Calculated properties

* ditantalum pentoxide (Cm), uniaxial strain ε = +3% along [001]: GGA-PBE electron effective mass 2.35 mₑ
* Ta5TiC6 (C2/m): LDA theoretical band-gap energy 0.0 eV
* TiMoS3 (P21/m), -0.75% biaxial strain parallel to (001): GGA-PBEsol cell volume per atom 16 Å3/atom
* Li6CdO4 (P42/nmc), at the lattice parameters of Li6ZnO4: PBEsol+U hole eff. mass (directional harmonic avg.) 1.753 mₑ
* CsBiO2 (R-3m): PBE+D3(BJ) electron effective mass 0.32 mₑ
* In6Cr2SnO8 (Immm): PBE+U heat of formation -1.4 eV atom⁻¹
* VSnSe4 (P-3m1), uniaxial strain ε = +2% along [11-20]: PBE+D3(BJ) average transverse strain -0.648 %
* ordered AlAs0.5Sb0.5 (P-4m2): GGA-PBE stiffness matrix element C33 88.01 GPa, stiffness matrix element C44 42.79 GPa, Hill-averaged Poisson ratio 0.252, empirically estimated Vickers hardness 5.110 GPa, polycrystalline longitudinal sound velocity 5.118 km/s, transverse elastic wave velocity in the polycrystal 2.945 km/s
* AuGaAl (F-43m): GGA-PBE N(E) within ~0.2 eV of EF 0.295 states/eV per atom, mean Fermi velocity ⟨vF⟩ 11.39 10⁵ m/s, GH 27.46 GPa, VRH Young's modulus 74.82 GPa, stiffness matrix element C11 112.7 GPa, stiffness matrix element C12 79.33 GPa
* Mg3Cd3SeTe5 (P3m1), +3.6% biaxial strain in the (10-10) plane: GLLB-SC electron effective mass 0.16 mₑ
* K3NaCr2O8 (P-3m1), +2% uniaxial strain along [0001]: GGA-PBEsol (remark: doubtful) hole eff. mass (directional harmonic avg.) 4.000 mₑ
* wurtzite InP (P63mc): PBE+D4 compression modulus 65 GPa [expt.: InP (F-43m): bulk modulus = 71.1 GPa]
* ordered NbAs0.5P0.5 (Imm2), uniaxial strain ε = +1.5% along [001]: r²SCAN (remark: doubtful) N(E) within ~0.2 eV of EF 0.162 states/eV per atom
* ordered Hf0.5Ti0.5Te2 (P-4m2): r²SCAN heat of formation -0.5 eV atom⁻¹
* Ag2HN (R3m): r²SCAN theoretical density 7.225 g/cm³, average nearest-neighbour interatomic distance 1.657 Å, cell length a 4.082 Å, c lattice constant 11.03 Å, first-shell ⟨d⟩ at the Ag site 2.610 Å
* BaBe3O4 (P-62c): GGA-PBEsol cell volume per atom 11 Å3/atom
* Cr2CN (P4/mmm): LDA (VWN) N(E) within ~0.4 eV of EF 0.939 states/eV per atom, maximum site-projected spin moment 1.713 μB
* Hf3SiO8 (Immm), -2.25% biaxial strain in the (100) plane: r²SCAN cell length a 6.263 Å, lattice parameter b 6.416 Å, c lattice constant 6.478 Å, theoretical density 8.824 g/cm³, average nearest-neighbour interatomic distance 1.887 Å, shortest Si–neighbor distance in the first coordination shell 1.798 Å
* Nb3Ru6Co2Ni (Pmm2): GGA-PBE heat of formation -0.2 eV atom⁻¹
* SrAs2O6 (P-31m), P = 8 GPa: GW (G0W0@PBE) theoretical smallest direct gap 7.002 eV
* BaPbSn2O6 (Pmm2), at 16 GPa: GGA-PBE cell length a 4.037 Å, lattice parameter b 8.059 Å, c lattice constant 4.039 Å, theoretical density 8.565 g/cm³, average nearest-neighbour interatomic distance 2.154 Å, shortest Sn–neighbor distance in the first coordination shell 2.001 Å
* MgAl2Ge2 (P-3m1): GGA-PBEsol theoretical density 3.808 g/cm³, average nearest-neighbour interatomic distance 2.588 Å, cell length a 4.095 Å, c lattice constant 6.712 Å, Mg-site bond length averaged over the 6 nearest neighbours 2.851 Å [expt.: a = 4.117, c = 6.787 Å (X-ray powder diffraction)]
* ordered Sb2Se1.5Te1.5, atomically thin sheet: GGA-PBE (remark: doubtful: the gap is so narrow that the bands may be inverted) electron effective mass 0.11 mₑ
* α-quartz SiO2 (P3121): non-SCC DFTB (tight binding) cell volume per atom 12 Å3/atom [expt.: volume = 12.57 Å³/atom (diffraction)]